| Compound | Symmetry | System | measured | Method | Remark | Result |
|---|---|---|---|---|---|---|
| monoclinic C₁₅H₇Cl₂N₄O₂ | P2₁/c | under an applied pressure of 0.5 GPa | - | r2SCAN+D3(BJ) | - | distance from oxygen to the furthest atom in its first coordination sphere 1.237 Å; change in cell volume -2.862 % |
| cubic GaMn₂S₄ | Fd3̄m | - | - | r2SCAN meta-GGA | not the ground state | density 3.838 g/cm³; average nearest-neighbor distance 2.362 Å; lattice parameter a 10.21 Å; mean Mn-site bond distance (CN = 6) 2.499 Å |
| tetragonal HgI (dimercury diiodide) | I4/mmm | (001) biaxial strain, ε = -2% | - | DD-r2SCANH | - | calculated Eg^dir 2.769 eV |
| Ga3AlN2As2 | P3m1 | - | - | DFT (PBEsol) | - | calculated energy gap 0.00 eV |
| MoCoSi | F-43m | - | - | SevenNet-l3i5 (machine-learned potential) | - | atomic volume 14.4 Å³ per atom |
| tetragonal Ag₂LaPb₂ | I4/mmm | - | - | SCAN+rVV10 | - | calculated energy gap 0.00 eV |
| LuGeNO2 | Imma | - | - | TM | - | atomic volume 10.6 Å³ per atom |
| monoclinic La₂Si₂O₇ (lanthanum pyrosilicate) | C2/m | - | - | r2SCAN meta-GGA | - | calculated energy gap 5.09 eV |
| rhombohedral Ni₃Pt₄ | R3 | spin polarization neglected | - | HSE06 hybrid DFT | - | electronic density of states near the Fermi level (within about 0.4 eV) 1.127 states/eV per atom; total energy relative to the FM-initialised calculation 844.8 meV per Ni atom |
| cubic OsTa₃ | Pm3̄n | +1.5% [110] uniaxial strain, lateral dimensions fixed | - | HSE06 hybrid DFT | - | electronic density of states near the Fermi level (within about 0.2 eV) 0.455 states/eV per atom |
| monoclinic FePdSe₄ | C2/m | uud spin arrangement | - | MS1 | - | maximum local spin moment 1.164 Bohr magnetons |
| TiIrCuAl5 | P3m1 | - | - | r2SCAN meta-GGA | - | electronic density of states near the Fermi level (within about 0.2 eV) 0.344 states/eV per atom |
| tetragonal ScTi₄Tl₅ | P4/mmm | - | - | TM | doubtful: it includes the strain energy of another functional's geometry | formation enthalpy -0.04 eV atom⁻¹ |
| tetragonal CaFeSb₂ | P4/nmm | - | - | DFT (PBEsol) | - | calculated energy gap 0.00 eV |
| tetragonal Cs₂F₅Mn | P4/mmm | - | - | PBEsol+DMFT | not the ground state | largest screened d-shell local moment in the paramagnetic phase 3.918 Bohr magnetons; largest instantaneous d-electron local moment 3.969 Bohr magnetons |
| orthorhombic BiNbO₄ (bismuth orthoniobate) | Cmc2₁ | under uniaxial strain of -2% in the [100] direction | unstrained BiNbO4 (P-1): volume 13.55 Å³/atom (diffraction) | HSE06 hybrid DFT | - | atomic volume 13.9 Å³ per atom |
| tetragonal GePt₆Ta | P4/mmm | - | - | LAK | - | electronic density of states near the Fermi level (within about 0.2 eV) 0.502 states/eV per atom |
| tetragonal CoMoRu₃Ti₃ | P4mm | - | - | DFT-LDA | doubtful | lowest zone-centre optic mode frequency (negative when imaginary) 77.74 1/cm |
| cubic HfIrLiSn | F4̄3m | - | - | DFT (PBEsol) | - | atomic volume 16.3 Å³ per atom |
| Al4BAs5 | I-4m2 | on the lattice of Al4BP5 | - | r2SCAN meta-GGA | - | me* 0.34 m₀ |
| tetragonal Co₄Cu₃ | I4/mmm | under uniaxial strain of -3% in the [100] direction | - | mBEEF | - | net magnetization 0.99 μB/atom |
| tetragonal AgGa₂LaMg | I4̄m2 | - | - | r2SCAN meta-GGA | - | formation enthalpy -0.52 eV atom⁻¹ |
| orthorhombic Cd₂Hg₃S₄Se | Imm2 | in the Mg₂Hg₃S₄Se lattice | - | HSE06 hybrid DFT | - | calculated energy gap 0.99 eV |
| monoclinic AlAs₃GaIn₃P₂ | Pm | -2.4% [001] uniaxial strain, lateral dimensions fixed | - | HSE06 hybrid DFT | - | average nearest-neighbor distance 2.473 Å; d_min(Al–first shell) 2.412 Å; distance from aluminum to the furthest atom in its first coordination sphere 2.492 Å |
| tetragonal MnSb₂Sr | P4/nmm | (001) biaxial strain, ε = +1.5% | unstrained MnSb2Sr (orthorhombic Pnma): ordered moment 3.8 μB (for Mn, neutron diffraction) | TPSS | - | maximum local spin moment 3.847 Bohr magnetons |
| tetragonal NRu₂ | I4₁/amd | - | - | optB88-vdW | doubtful: it includes the strain energy of another functional's geometry | formation enthalpy 0.37 eV atom⁻¹ |
| NiCu3Al4 | Cmmm | - | - | r2SCAN meta-GGA | - | calculated energy gap 0.00 eV |
| ZnSe | Fm-3m | - | ZnSe (F-43m): formation enthalpy -164 kJ/mol (experimental value from handbooks) | MACE-MPA-0 (machine-learned potential) | doubtful: it includes the strain energy of another functional's geometry | formation enthalpy -0.42 eV atom⁻¹ |
| monoclinic O₄S | C2/c | - | - | MVS | - | net magnetization 0.40 μB/atom |
| t-elemental selenium | - | +2.25% shear, axes [0001] and [11̄00] | unstrained Se (P3221): smallest direct gap 1.95 eV (at an unstated temperature) | HSE06+D3 | - | calculated Eg^dir 2.353 eV; total energy per atom referenced to zero strain 0.575 meV per atom; τ 0.299 GPa |
| triclinic C₁₈H₁₀Cl₂O₂S₂ | P1̄ | - | - | rVV10 | - | hole conductivity effective mass (directional harmonic mean) 5.554 m₀ |
| tetragonal InY₂Zn₂ | P4/mbm | - | - | DFT (PBEsol) | - | bulk modulus B 71 GPa |